Formula; Space group; Case; Theory; Remark; Result; measured
rhombohedral K3RbBeSb2; #160; -; r2SCAN+D3(BJ); -; formation energy -0.48 eV/atom; -
orthorhombic PtCo2NiGe2; #25; -; PBEsol+SOC; -; "density of states within about 0.4 eV of the Fermi level 0.962 states/eV per atom; largest spin moment on one atom 0.891 μB; largest orbital moment on one atom, in size 0.102 μB"; -
monoclinic Ga4TeSe2S; #6; -; EV93; -; hole mass (harmonic mean over directions) 0.402 m_e; -
orthorhombic Hf2WSi6; #21; -; PBEsol; -; bulk modulus 172 GPa; -
Mg2In; I4/mmm; -; PET-MAD-S 1.6 (machine-learned potential); -; "shear modulus (Hill average) 18.56 GPa; Young's modulus (Hill average) 48.73 GPa; elastic constant C11 73.97 GPa; elastic constant C12 24.43 GPa; elastic constant C13 32.26 GPa; elastic constant C33 64.76 GPa"; -
rhombohedral Na3WO3F3; #146; -; PET-MAD-S 1.6 (machine-learned potential); -; "shear modulus (Hill average) 27.85 GPa; Young's modulus (Hill average) 70.87 GPa; elastic constant C11 96.75 GPa; elastic constant C12 38.94 GPa; elastic constant C13 32.06 GPa; elastic constant C33 73.23 GPa"; -
chalcopyrite CuInSe2; I-42d; -; PBEsol; -; volume 24.1 Å³/atom; volume 24.29 Å³/atom (diffraction)
rhombohedral Y2InC; #166; -; SevenNet-l3i5 (machine-learned potential); -; lowest optical phonon at the zone centre (negative if imaginary) 77.68 cm⁻¹; -
Ir3Ru; P4/mmm; -; HSE06; -; volume 13.8 Å³/atom; -
trigonal GaAlSeS; #156; -; r2SCAN+rVV10; -; theoretical smallest direct gap 2.295 eV; -
orthorhombic SrCaIr4Ge4; #65; -; MACE-MPA-0 (machine-learned potential); -; volume 19.0 Å³/atom; -
rhombohedral In3Te4; #166; (0001) plane strained biaxially by -0.5%; rVV10; without LO-TO splitting; highest zone-center phonon 140 cm-1; -